Simulation summary

Task: estimate the MEAM (force field) result for gamma titanium aluminide (remark: without LO-TO splitting).
Answer: ω_max(Γ) 387 cm⁻¹

Task: estimate the MACE-MPA-0 (machine-learned potential) result for SnSiO4 in P21212 (remark: without LO-TO splitting).
Answer: ω_max(Γ) 776 cm⁻¹

Q: What does PET-OMAD-S (machine-learned potential) give for InBAs₂ in P-4m2 (+4.5% biaxial strain in the (001) plane) (remark: without LO-TO splitting)?
A: The ω_max(Γ) is 541 cm⁻¹.

Task: estimate the LDA+SOC result for scandium monotelluride in Fm-3m (on the lattice of ScSe) (remark: without LO-TO splitting).
Answer: ω_max(Γ) 325 cm⁻¹

Q: What does PET-OMat-S (machine-learned potential) give for Zr₃C₂N in P-31m (remark: without LO-TO splitting)?
A: The ω_max(Γ) is 663 cm⁻¹.

Q: What does DFT-PBEsol give for CrAuO₂ in R-3m (on the lattice of AgCrO2) (remark: without LO-TO splitting)?
A: The ω_max(Γ) is 606 cm⁻¹.

Q: What does SevenNet-l3i5 (machine-learned potential) give for SrPbSb₄O₁₂ in P-31m (remark: without LO-TO splitting)?
A: The ω_max(Γ) is 645 cm⁻¹.

Q: What does DFT-r2SCAN give for calcium hexaboride in Pm-3m (on the lattice of LaB6) (remark: doubtful: differences from other cells or methods may come from unequal k-meshes, smearings or other settings; without LO-TO splitting)?
A: The ω_max(Γ) is 1253 cm⁻¹.
In the lab, CaB6 (Pm-3m) shows a highest zone-centre phonon of 1279 cm⁻¹ (powder, Raman at ambient pressure).

Q: What does PBE+D3(BJ) give for 3R-MoSSe (+2% biaxial strain in the (0001) plane, other dimensions held) (remark: without LO-TO splitting)?
A: The ω_max(Γ) is 425 cm⁻¹.
Measurements on MoSSe (Janus 2H-type monolayer, P3m1) find a highest zone-centre phonon of 444 cm⁻¹ (monolayer, 10 K, Raman).

Task: estimate the DFT-PBE result for sinoite (disilicon dinitride oxide) (+1% uniaxial strain along [010]) (remark: without LO-TO splitting).
Answer: ω_max(Γ) 1043 cm⁻¹

Q: What does DFT (LDA) give for CaFCl in P4/nmm (-0.75% biaxial strain in the (001) plane) (remark: without LO-TO splitting)?
A: The ω_max(Γ) is 362 cm⁻¹.

Q: What does MACE-MPA-0 (machine-learned potential) give for AlGaCO in P6₃mc (on the lattice of InAlCO) (remark: without LO-TO splitting)?
A: The ω_max(Γ) is 553 cm⁻¹.

Q: What does PET-OMat-S (machine-learned potential) give for hafnium germanate in Cmmm (remark: without LO-TO splitting)?
A: The ω_max(Γ) is 772 cm⁻¹.

Q: What does DFT-PBEsol give for LaH2Cl in P6/mmm (remark: without LO-TO splitting)?
A: The ω_max(Γ) is 1153 cm⁻¹.

Q: What does DFT-PBE give for tantalum disilicide in Fddd (remark: without LO-TO splitting)?
A: The ω_max(Γ) is 417 cm⁻¹.

Q: What does DFT-PBEsol give for MoW₂Si₆ in C222 (+2% biaxial strain in the (001) plane) (remark: without LO-TO splitting)?
A: The ω_max(Γ) is 423 cm⁻¹.

Q: What does DFT-PBEsol give for ferroelectric lithium niobate (-1% biaxial strain in the (10-10) plane) (remark: without LO-TO splitting)?
A: The ω_max(Γ) is 883 cm⁻¹.
Measurements on unstrained LiNbO3 (R-3) find a highest zone-centre phonon of 738 cm⁻¹ (powder, Raman scattering).

Task: estimate the r2SCAN+D3(BJ) result for sodium iodide in Fm-3m (remark: without LO-TO splitting).
Answer: ω_max(Γ) 127 cm⁻¹
Experimentally, NaI (Fm-3m) has a highest zone-centre phonon of 115 cm⁻¹ (film, far-infrared transmission).

Q: What does GFN1-xTB (tight binding) give for ordered AlAs₀.₇₅Sb₀.₂₅ in R3m (remark: without LO-TO splitting)?
A: The ω_max(Γ) is 404 cm⁻¹.

Q: What does DFT-PBE give for B1 sodium fluoride (remark: doubtful; without LO-TO splitting)?
A: The ω_max(Γ) is 237 cm⁻¹.
As measured, NaF (Fm-3m) has a highest zone-centre phonon of 250.5 cm⁻¹.

Q: What does PET-OMAD-S (machine-learned potential) give for AlGaNAs in P3m1 (on the lattice of GaAlNP) (remark: without LO-TO splitting)?
A: The ω_max(Γ) is 699 cm⁻¹.

Task: estimate the PET-MAD-S 1.6 (machine-learned potential) result for Pb₂Y in P6/mmm (remark: without LO-TO splitting).
Answer: ω_max(Γ) 91 cm⁻¹

Q: What does DFT (LDA) give for diamond cubic silicon (remark: without LO-TO splitting)?
A: The ω_max(Γ) is 520 cm⁻¹.
Measurements on it find a highest zone-centre phonon of 520.9 cm⁻¹ (Raman).

Q: What does MACE-MPA-0 (machine-learned potential) give for Pb₂ScSbO₆ in P4/mmm (remark: without LO-TO splitting)?
A: The ω_max(Γ) is 735 cm⁻¹.

Task: estimate the DFT-PBE result for silica in I4₁/amd (remark: without LO-TO splitting).
Answer: ω_max(Γ) 895 cm⁻¹
As measured, SiO2 (P42/mnm) has a highest zone-centre phonon of 966.2 cm⁻¹ (Raman).

Q: What does PET-OMat-S (machine-learned potential) give for Cr₃NbC₄ in Pmmm (remark: without LO-TO splitting)?
A: The ω_max(Γ) is 708 cm⁻¹.

Task: estimate the WC result for Zn₃V in Pm-3m (-4.5% biaxial strain in the (001) plane) (remark: without LO-TO splitting).
Answer: ω_max(Γ) 321 cm⁻¹

Q: What does PET-OMAD-S (machine-learned potential) give for beta-tin (-2.4% uniaxial strain along [110], other dimensions held) (remark: without LO-TO splitting)?
A: The ω_max(Γ) is 141 cm⁻¹.
Experiment gives unstrained Sn (β-Sn, I41/amd) a highest zone-centre phonon of 132.5 cm⁻¹ (Γ5 mode, neutron scattering).

Q: What does MACE-MPA-0 (machine-learned potential) give for Pb₃Se₂Te in P-3m1 (-0.75% biaxial strain in the (0001) plane) (remark: without LO-TO splitting)?
A: The ω_max(Γ) is 168 cm⁻¹.

Task: estimate the MACE-MPA-0 (machine-learned potential) result for MnFe2NiGe2 in P3m1 (remark: without LO-TO splitting).
Answer: ω_max(Γ) 252 cm⁻¹

Q: What does revPBE+D3(BJ) give for ordered CdSe₀.₅Te₀.₅ in R3m (+2% biaxial strain in the (0001) plane, other dimensions held) (remark: without LO-TO splitting)?
A: The ω_max(Γ) is 172 cm⁻¹.

Task: estimate the optB88-vdW result for 2H-WSe2 in P63/mmc (remark: without LO-TO splitting).
Answer: ω_max(Γ) 287 cm⁻¹
Experiment gives it a highest zone-centre phonon of 310 cm⁻¹ (resonant Raman scattering).